Compound & Space group & System & Theory & Remark & Calculated smallest valence-to-conduction band gap at the same k-point [eV] & experiment \\
\hline
monoclinic ordered LiGa0.5Al0.5O2 & C2/m, #12 & -3% biaxial strain in the (010) plane & PBE & - & 5.157 & - \\
rhombohedral ordered PbZnSe0.5Te1.5 & R3m, #160 & - & PBE & - & 1.224 & - \\
orthorhombic CsAgO & Cmcm, #63 & - & PBE+U+D3 & - & 1.501 & - \\
LiBiTi2O6 & P4/mmm & - & mBJ & - & 3.214 & - \\
tetragonal lead titanium oxide & P4mm, #99 & - & LDA & - & 2.718 & - \\
K2PtSi2 & P-3m1 & on the lattice of Rb2PtSi2 & r2SCAN & doubtful: the gap is so narrow that the bands may be crossed or inverted & 0.120 & - \\
tetragonal Au2CdSiS4 & I-42m, #121 & at 4 GPa & PBE0@PBE & - & 1.815 & - \\
cubic barium tin oxide & - & +1.5% biaxial strain in the (111) plane & HSE06@PBE & - & 2.560 & unstrained BaSnO3 (cubic perovskite, Pm-3m): smallest direct gap = 3.57 eV (single crystal, 300 K, STEM-EELS) \\
MgPb3O4 & I4mm & - & PBE0@PBE & - & 3.898 & - \\
WReS2Se2 & - & sheet & revPBE & - & 0.481 & - \\
gallium(III) nitride & - & +3% biaxial strain in the (0001) plane, other dimensions held & GLLB-SC & - & 2.625 & unstrained GaN (P63mc): band gap = 3.36 eV (bulk) \\
Na2TaNbO6 & Fm-3m & at 12 GPa & HSEsol & - & 3.322 & - \\
In2GaAlO6 & Cm & - & RPBE & - & 1.532 & - \\
monoclinic Mg3SnO4 & C2/m, #12 & - & PBE & - & 1.562 & - \\
rhombohedral ordered Ge0.6Si0.4 & R3m, #160 & +3% biaxial strain in the (100) plane, other dimensions held & HSE06 & doubtful: the step to a band edge, which was taken from another method's bands, may not hold here & 0.934 & - \\
tetragonal ordered HfGe0.5Si0.5O4 & I-4, #82 & - & PBE0@PBE & - & 7.487 & - \\
monoclinic ordered In0.5Ga0.5AlO3 & Cm, #8 & +1.5% uniaxial strain along [001] & HSE06@PBE & - & 4.529 & - \\
rhombohedral ordered ScIn0.5Ga0.5O3 & R3, #146 & -2.25% uniaxial strain along [11-20] & HSE06 & - & 4.887 & - \\
Al2PAs & R3m & +1.2% biaxial strain in the (0001) plane & GW (G₀W₀@PBE) & - & 2.889 & - \\
SnCdS2 & P-6m2 & - & PBE0@PBE & - & 1.814 & - \\
wurtzite GeC & P63mc & - & HSE06 & - & 3.817 & - \\
M'-YTaO4 & P2/c & started as P2/c & PBE & - & 4.386 & YTaO4 (C2/c): band gap = 5.0 eV (transmittance) \\
aluminum antimonide & - & -0.8% biaxial strain in the (001) plane & PBEsol & - & 1.489 & unstrained AlSb (F-43m): smallest direct gap = 2.22 eV (300 K) \\
thortveitite-type zinc pyrovanadate & - & +3% biaxial strain in the (010) plane & GW (G₀W₀@PBE) & - & 4.002 & - \\
rhombohedral ordered LiTa0.5Nb0.5O3 & R-3, #148 & +3% biaxial strain in the (0001) plane & PBEsol & - & 2.828 & - \\
rhombohedral MgBi2TiO6 & R3, #146 & - & HSEsol & doubtful: the step to a band edge, which was taken from another method's bands, may not hold here & 3.879 & - \\
Li2ZrTeO6 & R3 & -1.6% biaxial strain in the (0001) plane & r2SCAN+D3(BJ)-ATM+SOC & - & 4.197 & - \\
Ga6AlN7 & C2/m & - & LDA & - & 0.755 & - \\
cubic cerium(IV) oxide & - & +4.5% uniaxial strain along [111], other dimensions held & HSE06 & - & 3.410 & unstrained CeO2 (cubic fluorite, Fm-3m): smallest direct gap = 3.27 eV (powder, UV-vis absorption) \\
trigonal KZnLaH6 & P3m1, #156 & - & PBE0@PBE & - & 3.830 & - \\
cubic KNaTiF6 & F-43m, #216 & - & PBE & - & 4.773 & - \\
tetragonal Ba2HfO4 & I4/mmm, #139 & - & HSE06 & - & 5.058 & - \\